| formula | space group | case | theory | result | experiment |
|---|---|---|---|---|---|
| LiBeN | Pnma, orthorhombic | - | r²SCAN+rVV10 | mass density 1.92 g cm⁻³; E_coh 4.39 eV atom⁻¹ | - |
| PtSeS | P212121 | - | r²SCAN+D4 | formation enthalpy -0.35 eV atom⁻¹ | - |
| LuAlF₆ | Cmmm, orthorhombic | - | DFT (r2SCAN) | formation enthalpy -4.05 eV atom⁻¹ | - |
| Au₄Ti₅N₄ | R3̄m, rhombohedral | - | DFT (r2SCAN) | formation enthalpy -1.28 eV atom⁻¹ | - |
| dipotassium hexachlororhenate (K₂ReCl₆) | P2₁/c, monoclinic | - | DFT (r2SCAN) | largest local moment 1.84 Bohr magnetons; saturation magnetization 0.00 T; energy of the lowest non-ferromagnetic order relative to the ferromagnetic state -9 meV per magnetic atom | K2ReCl6 (Fm-3m): ordered moment 2.7 μB (for Re, neutron diffraction) |
| Rb₅K₅Cd₃O₈ | Cm, monoclinic | - | DFT (r2SCAN) | clamped-ion permittivity ε∞ computed with the r2SCAN functional 3.47 | - |
| Ba₂PdPt₂B₂ | C2/m, monoclinic | - | DFT (r2SCAN) | cell volume per atom 18.7 A^3/atom | - |
| InCrF₃ | P3₁21, trigonal | - | r²SCAN+rVV10 | computed direct band gap 1.02 eV | - |
| V2MoRuP4 | Fmm2 | - | DFT (r2SCAN) | cell volume per atom 13.7 A^3/atom | - |
| YbPdAs | P63/mmc | - | DFT (r2SCAN) | net magnetic moment μ 0.00 μB per atom | - |
| Ca₂CoFeO₆ | P2₁/c, monoclinic | - | r²SCAN+U | cell volume per atom 10.6 A^3/atom | - |
| MgZrN₂ | I4₁/amd, tetragonal | - | DFT (PBEsol) | cell volume per atom 11.3 A^3/atom | - |
| cubic caesium perchlorate | - | - | DFT (r2SCAN) | computed energy gap 6.31 eV | - |
| WAlSi | P3212 | - | DFT (r2SCAN) | cell volume per atom 14.2 A^3/atom | - |
| orthorhombic molybdenum monoboride | - | - | DFT (PBE) | net magnetic moment μ 0.00 μB per atom | - |
| calcite-type AlBO3 | R-3c | - | PBE0 | cell volume per atom 7.9 A^3/atom | volume 7.91 Å³/atom (diffraction) |
| Ce₂AlB₉ | Cmmm, orthorhombic | - | DFT (r2SCAN) | cell volume per atom 11.7 A^3/atom | - |
| LiFeNi₂Sb₂ | I4̄2d, tetragonal | - | DFT (r2SCAN) | cell volume per atom 16.4 A^3/atom | - |
| Th₂SbON | I4̄m2, tetragonal | - | r²SCAN+D4 | cell volume per atom 21.0 A^3/atom | - |
| LaY₄CoI₈ | P4/m, tetragonal | - | r²SCAN+U+rVV10 | formation enthalpy -1.23 eV atom⁻¹ | - |
| Ti₂PtBi₂ | P3̄m1, trigonal | no spin | r²SCAN+D4 | mass density 10.27 g cm⁻³; electronic density of states at the Fermi level N(EF) 0.531 per eV per atom | - |
| ordered K₀.₅Na₀.₅CuO₂ | Cmcm, orthorhombic | - | r²SCAN+rVV10 | shear elastic modulus 30 GPa; E-modulus 78 GPa | - |
| K₂LiAs | Cmcm, orthorhombic | - | DFT (r2SCAN) | net magnetic moment μ 0.00 μB per atom | - |
| CaAuSb | P6₃/mmc, hexagonal | - | DFT (r2SCAN) | formation enthalpy -0.92 eV atom⁻¹ | - |
| Sr2NbMoO6 | I4/m | - | r²SCAN+U | cell volume per atom 13.1 A^3/atom | - |
| Re3OsN | P63mc | - | DFT (r2SCAN) | K0 413 GPa | - |
| ReOCl4 | I4 | - | r²SCAN+rVV10 | shear elastic modulus 8 GPa; E-modulus 20 GPa | - |
| RbFeS₂ | C2/c, monoclinic | - | r²SCAN+rVV10 | cell volume per atom 26.1 A^3/atom | - |
| Mn₂CoH₇ | Imm2, orthorhombic | - | a study of an altermagnet's splitting in HSE06 (with r²SCAN's k-mesh correction) | average altermagnetic spin splitting (HSE06) 0.222 eV | - |
| defect chalcopyrite CdGa2Se4 | I-4 | - | DFT (r2SCAN) | mass density 5.16 g cm⁻³; ΔE vs. competing phases -19 meV/atom; E_coh 3.16 eV atom⁻¹ | density 5.32 g/cm³ (defect chalcopyrite) |
| Ta₂Re₂Si | P3̄m1, trigonal | - | DFT (r2SCAN) | mass density 14.56 g cm⁻³; E_coh 7.15 eV atom⁻¹; electronic density of states at the Fermi level N(EF) 0.467 per eV per atom | - |
| K₃Co₃GeO₈ | P4̄, tetragonal | - | r²SCAN+U | cell volume per atom 15.9 A^3/atom | - |